K6NbAsSe8 (R3) | r²SCAN | density 3.348 g/cm³ | mean distance to the nearest neighbour 2.717 Å | lattice constant a 11.65 Å | lattice constant c 13.10 Å | mean distance from the As site to its 4 nearest neighbours 2.344 Å
MnS2 (manganese disulfide) (Pnnm) | SCAN | density of states within about 0.2 eV of the Fermi level 0.207 states/eV per atom | largest spin moment on one atom 1.381 μB [experiment: MnS2 (pyrite, Pa-3): ordered moment = 5 μB (for Mn)]
Al2AsSb (R3m) | GGA-PBE | volume 27.0 Å³ per atom
Cr2SiO4 (chromium(II) orthosilicate) (Fddd) | GGA-PBE | volume 11.3 Å³ per atom [experiment: volume = 10.89 Å³/atom (diffraction)]
molybdenum nickel silicide MoNiSi (F-43m) | LDA (remark: doubtful) | energy of formation -0.02 eV per atom
SrAlSi (P-6m2) | r²SCAN | density of states within about 0.2 eV of the Fermi level 0.387 states/eV per atom | mean Fermi velocity 6.009 10⁵ m/s
Ge2SbAuTe5 (P3m1), -2% biaxial strain in the (0001) plane | LDA | density of states within about 0.2 eV of the Fermi level 0.620 states/eV per atom
Mn-Fe-Pd-Ni compound Mn3FePd3Ni (Imm2) | PET-OMat-S (machine-learned potential) (remark: not the ground state; without LO-TO splitting) | top optical phonon 238 cm⁻¹
PbTiO3 (PTO) (P4mm) | GGA-PBEsol | volume 12.6 Å³ per atom [experiment: volume = 12.67 Å³/atom (158 K, diffraction)]
aluminum indium gallium oxide Al2InGaO6 (R3), ε_biax = -1% in the (0001) plane | GGA-PBE | mean electron mass 0.30 electron masses
Ti2SiGe3 (C222), (001)-plane biaxial strain: +2%, cell clamped out of plane | GGA-PBEsol | energy relative to the unstrained cell 10.28 meV/atom | mean in-plane stress, positive in tension 5.248 GPa
scandium aluminum nitride Sc2AlN3 (P-3m1) | GGA-PBE | elastic constant C33 463.2 GPa | elastic constant C44 133.6 GPa
SnO2 (tin dioxide) (P6222) | GGA-PBEsol | calculated band gap 1.97 eV [experiment: SnO2 (P42/mnm): band gap = 3.6 eV (0 K)]
La2RuFeSi2 (P-4m2) | LDA (VWN) | density of states within about 0.2 eV of the Fermi level 0.818 states/eV per atom
Ga2NAs (P3m1), +2.4% biaxial strain in the (0001) plane | GGA-PBEsol | volume 17.2 Å³ per atom
Heusler LaAu2In | GGA-PBEsol | energy of formation -0.70 eV per atom
B2PN, sheet, -1.5% biaxial strain in its plane | WC | energy relative to the unstrained cell 12.99 meV/atom | mean in-plane stress, positive in tension -4.004 N/m
LiGaS2 (lithium thiogallate) (R-3m) | GGA-PBE | bulk modulus 57 GPa
InAlO3 (R32) | LDA (remark: doubtful: it includes the strain energy of another functional's geometry) | energy of formation -2.50 eV per atom
RbLaMn4As4 (C2/m) | GGA-PBE | volume 21.4 Å³ per atom
scandium indium nitride Sc4In3N7 (C2/m) | r²SCAN | volume 11.9 Å³ per atom
BaCu2As2 (I4/mmm) | GGA-PBE | density of states at the Fermi level 0.486 states/eV per atom
manganese lead fluoride MnPbF6 (P4/mmm) | PBE+D3(BJ) | volume 18.8 Å³ per atom
Na2LiAg2F5 (Imm2) | GGA-PBE | volume 13.5 Å³ per atom